compound, space group, functional, volume [Å³/atom], lab value
ZrTiPt, Amm2, r2SCAN meta-GGA, 18, -
ZrNb2Mo2, Cmcm, r2SCAN meta-GGA, 18, -
hexagonal rubidium sodium telluride (Rb2Na12Te7), #174, r²SCAN+rVV10, 31, -
orthorhombic Mg2Zr3Ag2 intermetallic, #65, r2SCAN meta-GGA, 21, -
tetragonal Cu4Au5 intermetallic, #139, r2SCAN meta-GGA, 15, -
Y2Pt4GeSi3, P-4m2, r2SCAN meta-GGA, 17, -
cubic YScRu2 intermetallic, #225, r2SCAN meta-GGA, 18, -
rhombohedral manganese gallium chromium selenide (Mn2GaCr3Se8), #166, r2SCAN meta-GGA, 22, -
TaWSe4, P-6m2, r²SCAN+rVV10, 22, -
tetragonal CrNi15Zn4 intermetallic, #123, r2SCAN meta-GGA, 11, -
K3Er2YS6, C2/m, r²SCAN+rVV10, 25, -
orthorhombic calcium cobalt rhodium nitride (Ca2CoRhN2), #47, r2SCAN meta-GGA, 16, -
monoclinic Y4GeBi2Se, #10, r²SCAN+rVV10, 28, -
Ag2MgTiSe4, I-4, r²SCAN+rVV10, 26, -
trigonal Pm6ZnSi2S14, #143, r2SCAN meta-GGA, 22, -
tetragonal BaSn2 intermetallic, #141, r2SCAN meta-GGA, 36, "BaSn2 (P-3m1): volume = 34.65 Å³/atom (293 K, diffraction)"
orthorhombic strontium gallium germanide (Sr2Ga2Ge3), #63, r2SCAN meta-GGA, 24, -
cubic zirconium ruthenium bromide (Zr6RuBr15), #229, r²SCAN+rVV10, 28, -
tetragonal hafnium nickel arsenide (HfNi7As2), #139, r2SCAN meta-GGA, 13, -
triclinic Mg4ZnIn5 intermetallic, #2, r2SCAN meta-GGA, 22, -
monoclinic CrPtGa intermetallic, #8, r2SCAN meta-GGA, 15, -
monoclinic Ca2MgRh2In3 intermetallic, #8, r2SCAN meta-GGA, 22, -
monoclinic yttrium magnesium iridium oxide (Y2MgIrO6), #14, r2SCAN meta-GGA, 11, -
tetragonal Y2MgZn intermetallic, #123, r2SCAN meta-GGA, 25, -